Computed values

r²SCAN+rVV10 run on Sc2ZnO4 spinel, substitutional lead impurity at the scandium site (Pb_Sc), 1 in every 8 substituted (remark: doubtful) finished: net spin magnetisation per cell = 0.250 μB, largest on-site spin moment = 0.051 μB
r2SCAN meta-GGA run on gahnite (zinc aluminate), substitutional phosphorus impurity at the oxygen site (P_O), 1 in every 16 substituted finished: unit cell dimension a = 8.229 angstrom, average distance from the dopant site to its 4 nearest neighbors = 2.262 angstrom, lattice volume change on a per-atom basis = 5.651 %
HSE06 hybrid DFT run on monoclinic Pb6S2SeTe3 (C2), neutral native tellurium interstitial (Te_i), 36-atom simulation cell finished: theoretical widest DOS gap near the Fermi level E_F = 0.913 eV, theoretical gap between the highest occupied and lowest unoccupied levels = 0.913 eV
DFT (PBEsol) run on monoclinic PdGeBi (C2/m) finished: lowest zone-centre optic mode frequency (negative when imaginary) = 54.85 cm^-1
r2SCAN meta-GGA run on hexagonal TaNb3C2N2 (P-6m2), neutral vacant tantalum site (Va_Ta), 32-atom simulation cell finished: density of states within about 0.4 eV of the Fermi energy = 0.323 states/eV per atom
mBEEF run on Sc2GeTe (R-3m) finished: density of states within about 0.4 eV of the Fermi energy = 0.172 states/eV per atom
MACE-MPA-0 (machine-learned potential) run on Nb3Ni (Pm-3n), Pt substituting for Ni, 1 in 8 finished: substitution energy = -1.28 eV
HSE06 hybrid DFT run on tetragonal NaMgSb (P4/nmm) finished: theoretical widest DOS gap near the Fermi level E_F = 1.592 eV, theoretical gap between the highest occupied and lowest unoccupied levels = 1.592 eV
DFT (PBEsol) run on VTaO4 (C2/m), neutral F interstitial, 36-atom cell (remark: doubtful: it relaxed to a cell whose proportions differ from the given one's by over 8%) finished: theoretical gap between the highest occupied and lowest unoccupied levels = 0.000 eV
HISS run on tetragonal tricobalt boride (I-42m) finished: density of states within about 0.4 eV of the Fermi energy = 0.157 states/eV per atom, spin polarization P close to the Fermi level = 5.39 %, largest on-site spin moment = 1.955 μB; vs measured: Co3B (Pnma): ordered moment 1.116 μB (for Co, saturation magnetization)
HSE06 hybrid DFT run on monoclinic MnFeSi2(100) surface (P21), d_slab = 13.3 Å (remark: doubtful) finished: WF = 4.29 eV
r²SCAN+D3(BJ) run on wolframite-type scandium orthotantalate (P2/c), substitutional silver impurity at the scandium site (Ag_Sc), 1 in every 4 substituted finished: substitution energy = 10.94 eV